Simulation summary

* double perovskite Ba2ScNbO6 [Fm-3m]: MACE-MPA-0 (machine-learned potential) shear modulus (Hill average) 86.11 GPa, Young's modulus (Hill average) 215.6 GPa, Poisson's ratio (Hill average) 0.252, longitudinal speed of sound in a polycrystal 6.663 km/s, transverse speed of sound in a polycrystal 3.837 km/s, elastic Debye temperature 521.0 K
* rhombohedral SiGe [R3m, #160]: WC computed smallest direct gap 0.666 eV
* rhombohedral Mg₂LaTaO₆ [R3̄, #148], +1% biaxial strain in the (0001) plane: MACE-MPA-0 (machine-learned potential) energy relative to the unstrained cell 2.618 meV/atom, mean in-plane stress, positive in tension 3.140 GPa
* SnGeTe₂, two-dimensional crystal, +2% biaxial strain in its plane: HSE06 (remark: doubtful) electron affinity 3.16 eV
* CaSnHf2O6 [P4/mmm]: SevenNet-l3i5 (machine-learned potential) bulk modulus 166 GPa
* NaMnH3 [Pm-3m]: MS2 (remark: not the ground state) largest spin moment on one atom 3.981 μB
* hexagonal CrNb₃C₂N₂ [P6̄m2, #187]: GGA-PBE (remark: not the ground state) energy of formation -0.53 eV/atom
* trigonal Mo₂Se₃Te [P3m1, #156]: PBE+rVV10L volume 21.9 Å³/atom
* rhombohedral Ag₂TaNbO₆ [R3, #146]: MACE-MPA-0 (machine-learned potential) volume 12.7 Å³/atom
* YCuOS [Pmm2], +0.8% biaxial strain in the (001) plane: GGA-PBEsol energy relative to the unstrained cell 0.991 meV/atom
* trigonal Ga₄Al₂N₅P [P3m1, #156]: PET-OMAD-S (machine-learned potential) volume 12.2 Å³/atom
* cubic Ag₂NiSn [F4̄3m, #216]: PW91 density of states within about 0.2 eV of the Fermi level 0.416 states/eV per atom, mean Fermi velocity 8.016 10⁵ m/s
* high-temperature Ru₂Ge₃: r²SCAN hole mass (harmonic mean over directions) 0.270 m_e
* B11 TiAg [P4/nmm], +1.5% uniaxial strain along [100], other dimensions held: PET-MAD-S 1.6 (machine-learned potential) lowest optical phonon at the zone centre (negative if imaginary) 95.70 cm⁻¹
* trigonal Ge₃Si₅C₄ [P3m1, #156], at 3 GPa: LDA (remark: doubtful: the k-mesh, or the interpolation on it, may be too coarse) density of states within about 0.4 eV of the Fermi level 0.243 states/eV per atom
* monoclinic ZrSi₃O₈ [Pm, #6]: rSCAN (remark: doubtful: it includes the strain energy of another functional's geometry) energy of formation -3.01 eV/atom
* monoclinic Ti₄Si₃Ge [P2/m, #10], -1.5% uniaxial strain along [100]: PET-MAD-S 1.6 (machine-learned potential) energy relative to the unstrained cell 1.113 meV/atom, uniaxial stress, positive in tension -1.524 GPa
* PtNi3Ge4 [P4/mmm], at 15 GPa: GGA-PBEsol volume 12.3 Å³/atom
* orthorhombic Si₃GeSn₂ [Imm2, #44]: GGA-PBE computed band gap 0.00 eV
* cubic SiO₂ [P2₁3, #198]: revTPSS computed smallest direct gap 6.046 eV; vs experiment: SiO2 (P42/mnm): optical gap = 8.75 eV (single crystal, 290 K, optical absorption threshold)
* Lu2GaScO6 [P-6m2], +4.5% uniaxial strain along [1-100]: LDA mean electron mass 0.89 m_e
* monoclinic Hf₂V₂CN₃ [C2/m, #12], +1% biaxial strain in the (100) plane: r²SCAN longest distance from V to its first shell of neighbours 2.339 Å, strain normal to the (100) plane -0.638 %
* VWN2 [Imm2], -1% biaxial strain in the (010) plane: rev-vdW-DF2 density of states within about 0.2 eV of the Fermi level 0.485 states/eV per atom, mean Fermi velocity 4.205 10⁵ m/s
* Ru3CoAl6 [P3m1], +0.5% uniaxial strain along [1-100]: GGA-PBEsol density of states within about 0.2 eV of the Fermi level 0.506 states/eV per atom, energy relative to the unstrained cell 0.195 meV/atom, uniaxial stress, positive in tension 0.861 GPa